{"formula": "monoclinic PZO", "sg": "P21/m", "case": "at 4 GPa", "experiment": "PbZrO3 (Pbam) at ambient pressure: volume = 14.27 Å³/atom (100 K, diffraction)", "xc": "PET-OMat-S (machine-learned potential)", "volume [Å³/atom]": 13.8}
{"formula": "tetragonal Fe2Sn3Si", "sg": "I4mm", "xc": "AM05", "net spin moment [μB per atom]": 0.41}
{"formula": "cubic LuRu3B", "sg": "Pm-3m", "xc": "r²SCAN", "volume [Å³/atom]": 14.3}
{"formula": "cubic V3Al", "sg": "Pm-3n", "case": "+0.75% uniaxial strain along [110]", "xc": "r²SCAN", "net spin moment [μB per atom]": 0.00}